r²SCAN predicts that Ta4Ti3 (P6/mmm) has a mean atomic volume of 17.7 Å³/atom.

PET-OMat-S+D3(BJ) (machine-learned potential) predicts that Sb$_{2}$Se$_{2}$Te (R3m) (-3% uniaxial strain along [0001], other dimensions held) has a strain-induced change in total energy of 3.746 meV/atom and a σ$_{uniaxial}$ (tensile > 0) of -1.461 GPa.

r²SCAN predicts that AuIn2Ag2Sb (R-3m) has a product of resistivity and electron mean free path along the c direction of 14.01 10⁻¹⁶ Ω m².

MACE-MPA-0 (machine-learned potential) gives Hg$_{2}$NiRh (P4/mmm) (remark: doubtful: it relaxed to a cell whose proportions differ from the given one's by over 8%) a lowest zone-center optical phonon frequency (negative if imaginary) of 49.18 cm⁻¹.

GGA-PBEsol gives Ba4MgZn (P4/mmm) a near-Fermi-level density of states (DOS, window half-width ≈ 0.2 eV) of 1.090 states/eV per atom, a Hill shear modulus of 10.42 GPa, a modulus of elasticity (Hill average) of 25.08 GPa, an elastic tensor component C$_{11}$ of 28.45 GPa, an elastic tensor component C$_{12}$ of 6.93 GPa and an elastic tensor component C$_{13}$ of 8.50 GPa.

MGGAC gives MgAl2GeN4 (I-42m) (remark: doubtful) a harmonic average of the effective mass of holes over crystal directions of 0.771 m_e.

PET-MAD-S 1.6 (machine-learned potential) predicts that IrLiS$_{2}$ (R$\bar{3}$m) has an E$_{f}$ of -0.85 eV atom⁻¹.

HSE06+D3 gives AsSCl (P2$_{1}$/m) a mean bond length between the Cl site and its 3 nearest neighbours of 2.812 Å.

r²SCAN predicts that InRh$_{2}$Fe (R$\bar{3}$m) (-1% biaxial strain in the (0001) plane) (remark: not the ground state) has an ε$_{⊥}$ (normal to the (0001) plane) of 0.926 %.

PET-OMAD-S (machine-learned potential) gives VGeSb (I4mm) a lowest zone-center optical phonon frequency (negative if imaginary) of 140.6 cm⁻¹.

r²SCAN predicts that CsAt (Pm$\bar{3}$m) has a mean atomic volume of 52.6 Å³/atom.

HSE predicts that PbBeGe$_{2}$P$_{4}$ (I$\bar{4}$) has a mean atomic volume of 21.4 Å³/atom.

DFT-LDA gives Mo$_{3}$Ta (P4/mmm) an E$_{f}$ of -0.13 eV atom⁻¹.

EV93 gives MgK$_{2}$C$_{2}$O$_{6}$ (R$\bar{3}$m) a calculated energy band gap of 4.45 eV.

HSE gives NbTaCd$_{4}$N$_{6}$ (C2) a calculated energy band gap of 1.93 eV.

PET-OMat-S (machine-learned potential) predicts that Al$_{3}$CoRu$_{2}$ (P4/mmm) has a Hill shear modulus of 99.42 GPa, a modulus of elasticity (Hill average) of 252.9 GPa, an elastic tensor component C$_{11}$ of 276.2 GPa, an elastic tensor component C$_{12}$ of 130.2 GPa, an elastic tensor component C$_{13}$ of 138.8 GPa and an elastic tensor component C$_{33}$ of 298.9 GPa.

optPBE-vdW gives Al$_{2}$Mg$_{3}$Se$_{6}$ (R3) a harmonic average of the effective mass of holes over crystal directions of 1.486 m_e.

WC predicts that Ti2RuRh (Fm-3m) has a near-Fermi-level density of states (DOS, window half-width ≈ 0.2 eV) of 0.951 states/eV per atom and a mean carrier speed at the Fermi energy of 3.178 10⁵ m/s.

Experiment gives PdGe (Pnma) at ambient pressure a volume of 15.75 Å³/atom (diffraction). optB88-vdW gives PdGe (P2$_{1}$3) (at 5 GPa) a mean atomic volume of 16.1 Å³/atom.

M08-HX gives Al$_{2}$In$_{3}$AsSb$_{4}$ (R3m) a calculated energy band gap of 2.57 eV.

GGA-PBEsol predicts that Rb$_{2}$SeCl$_{4}$I$_{2}$ (I4/mmm) has an average high-frequency dielectric constant of 5.149 and a static refractive index n(0) averaged over directions of 2.269.

TM gives Sr8RuIr3 (Pm-3m) (+1% uniaxial strain along [111]) a near-Fermi-level density of states (DOS, window half-width ≈ 0.4 eV) of 0.763 states/eV per atom, a strain-induced change in total energy of 0.175 meV/atom and a σ$_{uniaxial}$ (tensile > 0) of 0.212 GPa.

MACE-MPA-0 (machine-learned potential) predicts that B$_{2}$NP (P3m1) has an E$_{f}$ of -0.29 eV atom⁻¹.

In the lab, AlCu3 (phase not stated) shows a formation enthalpy of -16.8 kcal/mol (298 K). PET-OMAD-S (machine-learned potential) gives D03 AlCu$_{3}$ an E$_{f}$ of -0.18 eV atom⁻¹.